Simulation summary

Calculations on Al5AsSb4 (R3m, rhombohedral) (-1% biaxial strain in the (0001) plane) with PET-OMat-S (machine-learned potential) yield a strain energy of 2.091 meV atom⁻¹ and an average in-plane stress (σxx + σyy)/2 (tensile > 0) of -1.177 GPa.

With DFT (PBEsol), we obtain for Ca2YInSe5 (Cmc2_1, orthorhombic) an atomic volume of 25 Å^3/atom.

With revPBE, we obtain for a sheet of AsSbSeTe2 (remark: doubtful) an ionisation energy of 4.9 eV.

With WC+SOC, we obtain for CsCl-type LaHg (Pm-3m) an average DOS within approximately ±0.2 eV of the Fermi level of 1.352 states/eV per atom and a mean magnitude of the group velocity on the Fermi surface of 3.340 10⁵ m/s.

With PET-OMat-S (machine-learned potential), we obtain for InGa3O6 (Cm, monoclinic) (+1.6% uniaxial strain along [001]) an atomic volume of 12 Å^3/atom.

With PET-MAD-S 1.6+D3(BJ) (machine-learned potential), we obtain for Ga4AlAsPSb3 (P1) an atomic volume of 25 Å^3/atom.

Calculations on HfNb2TiO8 (Cmm2, orthorhombic) with PW91 yield a largest atomic spin magnetic moment of 0.379 Bohr magnetons.

With DFT (PBEsol), we obtain for AlB2-type YB2 (-2% uniaxial strain along [11-20]) a lowest q = 0 optical phonon frequency ν_opt (minus sign if imaginary) of 355.5 cm-1.

Calculations on Sr2BiTaO6 (Amm2, orthorhombic) (-1% biaxial strain in the (010) plane) with DFT (PBEsol) yield an atomic volume of 16 Å^3/atom.

Calculations on ScYAlN3 (P3m1, trigonal) with PET-MAD-S 1.6 (machine-learned potential) yield a G_VRH of 121.6 GPa, a VRH-averaged elastic modulus E of 300.3 GPa, an elastic stiffness coefficient c11 of 355.9 GPa, an elastic stiffness coefficient c12 of 123.8 GPa, an elastic stiffness coefficient c13 of 78.94 GPa and an elastic stiffness coefficient c33 of 422.6 GPa.

With DFT (PBE), we obtain for Sc2GeSiO7 (Cm) (at 8 GPa) an εs of 11.

Calculations on CdZn3Sn2O8 (Imm2, orthorhombic) with MACE-MPA-0 (machine-learned potential) (remark: without LO-TO splitting) yield a maximum zone-center phonon frequency (no LO-TO splitting) of 641 cm-1.

With PBEsol+SOC, we obtain for AuPAsI (Pmm2) (remark: doubtful: it includes the strain energy of another functional's geometry) an E_form of 0.3 eV/atom.

Calculations on Hf4CN2 (Cmme) (-0.8% biaxial strain in the (001) plane) with DFT (PBEsol) yield an average DOS within approximately ±0.4 eV of the Fermi level of 0.468 states/eV per atom, a strain energy of 2.322 meV atom⁻¹ and an average in-plane stress (σxx + σyy)/2 (tensile > 0) of -3.427 GPa.

With r2SCAN meta-GGA, we obtain for SrSnO3 (Pm-3m, cubic) (at 20 GPa) (remark: doubtful) a hole effective mass mh* harmonically averaged over directions of 0.962 m_e.

With WC, we obtain for GeSi3O8 (P321, trigonal) (P321 order with 50% unlike pairs) (remark: doubtful: it includes the strain energy of another functional's geometry) an energy relative to the P3 ordering of 0.013 meV atom⁻¹.

With r2SCAN meta-GGA, we obtain for TaNbN2 (P321) (remark: doubtful: it includes the strain energy of another functional's geometry) an E_form of -1.4 eV/atom.

Calculations on hcp Sc with DFT (PBEsol) yield an average DOS within approximately ±0.2 eV of the Fermi level of 2.018 states/eV per atom.

With SCAN, we obtain for hexagonal TaB2 an average DOS within approximately ±0.2 eV of the Fermi level of 0.313 states/eV per atom and a mean magnitude of the group velocity on the Fermi surface of 9.316 10⁵ m/s.

Calculations on BaSrTa2O6 (P4/mmm) (+1.6% uniaxial strain along [100], other dimensions held) with DFT (PBE) (remark: doubtful: the k-mesh, or the interpolation on it, may be too coarse) yield a DOS(EF) of 0.248 states/eV per atom.

Calculations on perovskite KMgF3 (+2% biaxial strain in the (001) plane) with PET-OMAD-S (machine-learned potential) yield an atomic volume of 13 Å^3/atom. Experiment gives unstrained KMgF3 (Pm-3m) a volume of 12.67 Å³/atom (diffraction).

With PET-OMat-S+D3(BJ) (machine-learned potential), we obtain for GeSiO4 (Cmmm) (+1% biaxial strain in the (001) plane) an atomic volume of 9 Å^3/atom.

With DFT (PBE), we obtain for a sheet of GaTe (+1% biaxial strain in its plane) an ionisation energy of 5.3 eV.

Calculations on RbCs3BrICl2 (P4/mmm, tetragonal) with DFT-LDA yield an E_form of -2.3 eV/atom.